Calculated properties

formula, space group, case, method, remark, magnetization M [μ_B/atom], experiment
cubic PbFeBa₂O₆, Fm3̄m, pressurized to 6 GPa, LDA+U+SOC, not the ground state, 0.40, -
orthorhombic SnFeAg₂S₄, Fmm2, "biaxially strained by +2% in the (001) plane, cell otherwise fixed", GGA-PBEsol, -, 0.00, -
Fe3B2, P4/mbm, at 6 GPa, TASK, -, 1.44, -
ErAgSi, P-62m, -, GGA-PBEsol, -, 0.88, -
ZnCoAl4O8, F-43m, -, DFT-LDA, -, 0.21, -
orthorhombic Bi₂CoBa, Cmcm, -, r²SCAN, -, 0.25, -
tetragonal Ni₂Fe₃, I4/mmm, -, WC, -, 1.75, "Fe0.6Ni0.4 (alloy, Fm-3m): saturation moment per atom 1.673 μB (5 K, SQUID magnetometry)"
hexagonal Ni₃YB₂, P6/mmm, at the lattice parameters of YRh₃B₂, r2SCAN+rVV10, -, 0.00, -
orthorhombic PtCo₂PdGe₂, Amm2, pressurized to 1.5 GPa, GGA-PBEsol, -, 0.00, -
trigonal V₃Se₂Te₄, P3m1, moments aligned ferromagnetically, r²SCAN, -, 0.34, -
Cr3PtAu4, P2/m, -, HSE, -, 0.00, -
hexagonal cuprous chromite, P6₃/mmc, ferromagnetic alignment, HSE, -, 0.75, -